Simulation summary

orthorhombic strontium tin oxide (Pnma, no. 62), gap: G0W0, wavelength: 589, thickness: 500 by G0W0 from r2SCAN -> one-shot GW gap Eg to which the spectrum is adjusted 4.20 eV [experiment: optical gap = 4.1 eV (roughly, an indirect gap, at an unstated temperature)]
hexagonal perovskite Ba5Ta4O15, gap: G0W0, wavelength: 589, thickness: 500 by G0W0 from r2SCAN -> one-shot GW gap Eg to which the spectrum is adjusted 5.09 eV [experiment: band gap = 3.98 eV (powder, UV-vis diffuse reflectance)]
Cs2NaInH6 (Fm-3m, no. 225), gap: G0W0, wavelength: 589, thickness: 500 by G0W0 from r2SCAN -> one-shot GW gap Eg to which the spectrum is adjusted 3.27 eV
Ca3As4 (Fdd2, no. 43), gap: G0W0, wavelength: 589, thickness: 500 by G0W0 from r2SCAN -> one-shot GW gap Eg to which the spectrum is adjusted 1.22 eV